monoclinic FeHPO4 (P2_1) | r2SCAN+U | calculated E_g 3.45 eV
orthorhombic Sr3Fe2O5 (Immm) | r2SCAN+rVV10 | maximum local magnetic moment 3.29 Bohr magnetons | magnetization 0.00 T | FM stabilisation energy against the most favourable competing order -114 meV per magnetic atom; vs observed: ordered moment = 2.76 μB (for Fe, at 1.4 K, by neutron diffraction, on a powder)
LuAgSe2 (P-421m) | r2SCAN+D4 | formation energy per atom -1.36 eV/atom
NaSbTe2 (Cc) | HSE06 hybrid DFT | calculated E_g 0.94 eV; vs observed: NaSbTe2 (alloy, Fm-3m): band gap = 0.47 eV
PbTaO3 (Fd-3m) | DFT (PBE) | ρ 9.45 g cm⁻³ | energy above the convex hull of competing phases 67 meV atom⁻¹ | E_coh 6.30 eV/atom | DOS at E_F 0.24 per eV per atom
Al(OH)F2 (C2) | r2SCAN meta-GGA | ρ 3.03 g cm⁻³ | E_coh 5.03 eV/atom
tetragonal LiBeAs (P4/nmm) | DFT (PBE) | formation energy per atom -0.49 eV/atom
orthorhombic RbMn4AsSe3 (Amm2) | r2SCAN meta-GGA | average volume per atom 28.6 Å³ per atom
tetragonal Mn2SiO4 (I-42d) | r2SCAN meta-GGA | maximum local magnetic moment 4.01 Bohr magnetons | magnetization 0.00 T | FM stabilisation energy against the most favourable competing order -81 meV per magnetic atom; vs observed: Mn2SiO4 (tephroite, Pnma): ordered moment = 4.33 μB (single crystal, for Mn, 20 K, M2 site, antiferromagnetic component, in applied magnetic field, polarized neutron diffraction)
monoclinic La4IrBr5 (C2/m) | r2SCAN+rVV10 | calculated E_g 0.00 eV
monoclinic La2NiRhO6 (C2/m) | r2SCAN+U | ρ 7.27 g cm⁻³ | energy above the convex hull of competing phases 10 meV atom⁻¹ | DOS at E_F 0.08 per eV per atom
cubic YNi4Tl (F-43m) | r2SCAN meta-GGA | net spin moment 0.00 μ_B/atom